DFT results

crystal & space group & case & functional & average volume per atom [Å³ per atom] & expt. \\
\hline
CdZn4S2Se3 & R3m & +1.2% (0001) biaxial strain & r²SCAN & 23.0 & - \\
MnCo4Pt & P2/m & uniaxially strained by +3% along [100] & PBEsol & 11.8 & - \\
In2Al4N3P3 & P3m1 & - & r²SCAN & 16.7 & - \\
W2P3 & C2/m & - & r²SCAN & 15.6 & - \\
rhombohedral S & R-3 & at 8 GPa & HSE06+D3 & 17.9 & S (R-3) at ambient pressure: volume = 24.10 Å³/atom (diffraction) \\
ZrTiCoIn & P4mm & - & PET-OMat-S (machine-learned potential) & 17.7 & - \\
AgAl3Bi2Se2 & P-4m2 & under 1 GPa & PET-OMat-S (machine-learned potential) & 28.7 & - \\
CsNaBr2 & P4/nmm & +1.5% (001) biaxial strain & PET-OMAD-S (machine-learned potential) & 38.4 & - \\
NaCl-type LuBi & - & - & rev-vdW-DF2 & 30.0 & - \\
Cu3Au-type PtCu3 & - & -2% (110) biaxial strain & HSE06 & 12.6 & - \\
PbZn3SSe3 & P3m1 & - & r²SCAN & 25.1 & - \\
Ba2SnTe3 & C2/c & under 1.5 GPa & LDA & 36.4 & - \\
gamma-PbGe4O9 & - & - & r²SCAN & 12.8 & volume = 12.59 Å³/atom (diffraction) \\
Fe3CoNi12 & P4/mmm & - & EAM (force field) & 11.1 & - \\
CsScHgF6 & P312 & - & PBEsol & 20.7 & - \\
hcp Ga & - & - & WC & 18.1 & Ga (Cmcm): volume = 18.63 Å³/atom (220 K, diffraction) \\
Ba6AlSnSb & P-6 & - & PET-OMat-S (machine-learned potential) & 44.4 & - \\
SnPbGe2 & Pmn2_1 & - & r²SCAN & 30.2 & - \\
AlInSi2S6 & P312 & - & MACE-MPA-0+D3(BJ) (machine-learned potential) & 20.4 & - \\
MnSe & R-3m & - & r²SCAN & 19.9 & MnSe (P63mc): volume = 24.70 Å³/atom (diffraction) \\
Ti5ZnGa2 & I4/mmm & - & r²SCAN & 15.8 & - \\
CaZn2O3 & P3m1 & - & rigid-ion Morse (force field) & 13.7 & - \\
Cd4Cu2S5O & C2/m & under 7.5 GPa & MACE-MPA-0 (machine-learned potential) & 16.9 & - \\
La2Au6Tl & P-3m1 & - & PBEsol & 22.2 & - \\
Eu2Co3RuSi4 & C222 & - & PET-OMat-S (machine-learned potential) & 16.1 & - \\
In3Al2B3P8 & P222 & +1% (010) biaxial strain & r²SCAN & 18.7 & - \\
Ru2TiNiAl4 & P4mm & - & PET-OMat-S (machine-learned potential) & 13.9 & - \\
Pd8CuAuIn6 & I4/mmm & uniaxially strained by -0.5% along [100] & PET-OMat-S (machine-learned potential) & 17.3 & - \\
Ti2CoPd & P4/mmm & - & r2SCAN+rVV10 & 13.9 & - \\
Al2TaNbO8 & Pnc2 & at 12 GPa & r²SCAN & 9.6 & - \\
MgHgS2 & P3m1 & - & r²SCAN & 24.5 & - \\
Ag2NiAu & P4/mmm & at 3 GPa & HSE06 & 15.4 & - \\